Computed values

## lutetium monosulfide (LuS) in Fm$\bar{3}$m, on the lattice of LaS
GGA-PBEsol results
compression modulus: 20 GPa

## HgZn$_2$Se$_2$Te in P3m1
GGA-PBE results
compression modulus: 47 GPa

## K$_4$Br$_3$Cl in Pm$\bar{3}$m
PET-OMAD-S (machine-learned potential) results
compression modulus: 16 GPa

## SrGaGeH in P3m1, +1.5% biaxial strain in the (0001) plane
GGA-PBEsol results
compression modulus: 46 GPa

## Al$_6$P$_5$N in P31m
PET-OMAD-S (machine-learned potential) results
compression modulus: 94 GPa

## GaAl2P2Sb in I-4m2
GGA-PBEsol results
compression modulus: 72 GPa

## KScO2 in R-3m
GGA-PBEsol results
compression modulus: 107 GPa

## beryllium telluride (BeTe) in F$\bar{4}$3m, -0.5% uniaxial strain along [111]
GGA-PBEsol results
compression modulus: 62 GPa
measured: unstrained BeTe (F-43m): bulk modulus 66.8 GPa

## TaW$_2$Mo in Pmmm
GGA-PBEsol results
compression modulus: 286 GPa

## geikielite (magnesium metatitanate)
GGA-PBEsol results
compression modulus: 175 GPa
measured: bulk modulus 161 GPa (single crystal, high-pressure single-crystal X-ray diffraction)

## CaLa in P4/mmm
PET-OMAD-S (machine-learned potential) results
compression modulus: 20 GPa

## rock salt barium sulphide
GGA-PBE results
compression modulus: 42 GPa
measured: bulk modulus 55.6 GPa

## TiWC in I$\bar{4}$m2
GGA-PBEsol results
compression modulus: 231 GPa

## TaMoCAs in P3m1
SevenNet-l3i5 (machine-learned potential) results
compression modulus: 195 GPa

## TaWMoP$_3$ in P3m1
GGA-PBEsol results
compression modulus: 236 GPa

## hafnium oxysulfide (HfOS) in P2$_1$3
PET-OMAD-S (machine-learned potential) results
compression modulus: 142 GPa

## rock salt scandium mononitride, at 1.5 GPa
PET-OMAD-S (machine-learned potential) results
compression modulus: 198 GPa
measured: ScN (Fm-3m): bulk modulus 221 GPa (powder, synchrotron XRD in a diamond anvil cell to 53.9 GPa)

## Pb$_3$CdSe$_4$ in R$\bar{3}$m
GGA-PBEsol results
compression modulus: 58 GPa

## gold (Au)
GGA-PBE results
compression modulus: 142 GPa
measured: bulk modulus 180 GPa (fcc)

## Sr$_2$SeS in P4/mmm
GGA-PBE results
compression modulus: 45 GPa

## MgGa2GeN4 in I-4
GGA-PBEsol results
compression modulus: 174 GPa

## PdCd in P4/mmm
r²SCAN results
compression modulus: 130 GPa

## WTiGe2Si2 in P4mm
GGA-PBEsol results
compression modulus: 169 GPa

## BaCu$_2$Se$_2$ in I4/mmm
GGA-PBEsol results
compression modulus: 65 GPa